Calculated properties

## rhombohedral PbAl2ZrO6 (R32)
HSE06@PBE results
calculated minimum direct energy gap: 4.247 eV

## wurtzite ZnTe (P63mc)
WC results
calculated band gap: 1.25 eV
measured: ZnTe (P63mc): band gap 2.3 eV (nanostructure, micro-photoluminescence of single nanowires at room temperature)

## monoclinic InAl5N6 (Cm)
DFT-r2SCAN results
remark: doubtful
reciprocal of the direction-averaged inverse hole effective mass: 1.062 m0

## CoSi3P3 (P21)
DFT-PBE results
ΔHf: -0.33 eV atom⁻¹

## hexagonal Mn2CuCoGe2 (P-6m2), under uniaxial strain of +1.6% in the [1-100] direction
MACE-MPA-0 (machine-learned potential) results
average volume per atom: 13.3 A^3/atom

## monoclinic PdPtCo2O4 (P2/m), (010) in-plane biaxial strain of +2.25%, no out-of-plane cell relaxation
PET-MAD-S 1.6 (machine-learned potential) results
strain energy: 19.39 meV/atom
mean biaxial stress (tension positive): 12.86 GPa

## TlMnO3 (R3c)
DFT (LDA) results
remark: doubtful: it includes the strain energy of another functional's geometry
ΔHf: -1.42 eV atom⁻¹

## monoclinic La2V2O9 (C2/m)
PET-OMat-S (machine-learned potential) results
average volume per atom: 13.7 A^3/atom

## tetragonal perovskite barium titanate, (001) biaxial strain, ε = +1%
PBEsol+U results
remark: doubtful
strain energy: 2.253 meV/atom
mean biaxial stress (tension positive): 3.006 GPa

## TiTaO4 (Cmmm)
DFT-PBEsol results
crystal density: 7.298 g cm⁻³
avg. NN distance rNN: 1.997 Å
cell parameter a: 6.619 Å
b-axis length: 6.748 Å
length of lattice vector c: 2.984 Å
mean distance d_avg of the 6 nearest atoms from the Ti site: 1.995 Å

## hexagonal KCo2Hg9 (P6/mmm), under uniaxial strain of +2% in the [1-100] direction
PET-OMat-S (machine-learned potential) results
strain energy: 0.810 meV/atom
tension-positive uniaxial stress: 0.457 GPa

## rhombohedral bismuth oxyfluoride (R-3m)
GW (G0W0 from PBE) results
calculated minimum direct energy gap: 4.249 eV
measured: BiOF (P4/nmm): band gap 3.93 eV (powder, diffuse reflectance)

## monoclinic cadmium metastannate (Cm)
SevenNet-0 (machine-learned potential) results
average volume per atom: 13.0 A^3/atom

## KRuSn2O6 (P4/mmm)
SCAN results
calculated band gap: 0.31 eV

## rhombohedral ordered Ba0.5Sr0.5O (R-3m), (0001) biaxial strain, ε = -1.5%
PBEsol+D3(BJ) results
lowest Γ-point phonon frequency excluding acoustic modes (imaginary reported as negative): 79.95 cm^-1
relative permittivity εr (electronic contribution, averaged over directions): 4.172

## orthorhombic ordered PtGe0.5Si0.5 (Pmc2_1), under uniaxial strain of +1.5% in the [010] direction
DFT (LDA) results
longest Si–neighbour distance in the first coordination sphere: 2.930 Å
⟨ε⊥⟩: -0.504 %